Calculated properties

CaAgCoAs₂ (calcium silver cobalt arsenide) [I-4m2], (100) surface, d_slab = 6.2 Å; DFT (PBEsol); specific surface energy: 0.81 J/m2
delafossite CuInO₂; PET-OMat-S+D3(BJ) (machine-learned potential); cell volume per atom: 13.9 Å³ per atom; vs measured: volume 13.60 Å³/atom (diffraction)
GeScSbSe₄ [R3m], nanosheet, 2-layer stack; vdW-DF-cx; cleavage energy: 0.37 J/m2
zircon-type HfSiO₄, Sb_Hf, site fraction 1/6; DFT (PBE) (remark: doubtful); total spin magnetic moment of the cell: 0.097 μ_B; maximum site-projected spin moment: 0.032 μ_B
SiGe [I-4m2]; r2SCAN meta-GGA; calculated widest gap in the density of states around EF: 0.667 eV; calculated electronic gap between occupied and empty levels: 0.667 eV; vs measured: Si0.5Ge0.5 (alloy, amorphous): optical gap 1.43 eV (film, hydrogenated a-Si,Ge:H, about 50 at.% Ge, magnetron sputtered, Tauc plot)
NaLiMg2V2O8 [Amm2]; DFT (PBE); mean nearest-neighbour (NN) distance of sodium for a coordination number of 4: 2.255 Å
CuSnO2 [P4mm], sheet, 2 layers; DFT-LDA; cleavage energy: 0.24 J/m2
InTe (indium telluride), Cd_In in a sheet, site fraction 1/18; DFT-LDA (remark: doubtful: a missing or small moment may come from starting with too little spin, or none); total spin magnetic moment of the cell: 0.000 μ_B; maximum site-projected spin moment: 0.000 μ_B
intermetallic CoFe [Cmmm], (100) surface, d_slab = 7.0 Å; DFT (PBEsol); ⟨dNN⟩: 2.361 Å; film thickness (nucleus to nucleus): 5.486 Å; shortest nearest-neighbor distance: 2.338 Å
Ga₄PN₃ [P-43m]; r2SCAN meta-GGA; cell volume per atom: 13.4 Å³ per atom
L1₁-ordered PtCu, (11-20) surface, d_slab = 6.8 Å; r2SCAN meta-GGA; D(E) averaged from about 0.2 eV below to about 0.2 eV above EF: 0.606 states/eV per atom
intermetallic LiAg [P6₃/mmc]; PET-MAD-S 1.6 (machine-learned potential); ΔHf: -0.13 eV atom⁻¹